Calculations on TaNbPt (space group Fmmm, orthorhombic) with DFT (LDA) yield a density of states within about 0.2 eV of the Fermi level of 0.873 states/eV per atom.
With N12, we obtain for ordered MgS0.25Te0.75 (space group R3m, rhombohedral) (remark: doubtful: it includes the strain energy of another functional's geometry) a formation energy of -0.74 eV per atom.
Calculations on Ca3SeC3 (space group P-6m2, hexagonal) with DFT (PBEsol) yield a volume of 18.4 Å³ per atom.
Calculations on NiSi (space group Pmmn) with DFT (PBEsol) (remark: without LO-TO splitting) yield a highest zone-center phonon of 364 cm⁻¹. Measurements on NiSi (Pnma) find a highest zone-centre phonon of 398 cm⁻¹ (film, Raman scattering at room temperature).
Calculations on ordered AlAs0.2Sb0.8 (space group R3m, rhombohedral) with DFT (PBEsol) yield an electron effective mass of 0.11 electron masses.
With vdW-DF2, we obtain for Cs2V2Br5Cl (space group Amm2) (remark: not the ground state) a magnetic moment of 0.60 μB per atom.
With PET-MAD-S 1.6 (machine-learned potential), we obtain for In2GeS (space group R-3m, rhombohedral) a lowest optical phonon at the zone centre (negative if imaginary) of 62.21 cm⁻¹.
With PET-OMat-S (machine-learned potential), we obtain for Cd5S2Se2Te (space group R3m, rhombohedral) a shear modulus (Hill average) of 24.86 GPa, a Young's modulus (Hill average) of 65.49 GPa, an elastic constant C11 of 90.30 GPa, an elastic constant C12 of 44.51 GPa, an elastic constant C13 of 43.36 GPa and an elastic constant C33 of 94.85 GPa.
With SCAN, we obtain for Mg4TeO7 (space group R3) (remark: doubtful: it includes the strain energy of another functional's geometry) an energy of mixing from MgO2 and MgTe2 in the Pa-3 structure of 266.6 meV/atom.
With DFT (LDA), we obtain for Pb3SnS4 (space group R-3m, rhombohedral) (+2.4% equibiaxial strain in (0001), other strain components zero) a lowest optical phonon at the zone centre (negative if imaginary) of -59.48 cm⁻¹.
Calculations on Ti6PdSn (space group Pm-3, cubic) with HISS yield a volume of 16.7 Å³ per atom.
Calculations on RbKSr2Sb2 (space group P4mm) with DFT (r2SCAN) yield a volume of 45.2 Å³ per atom.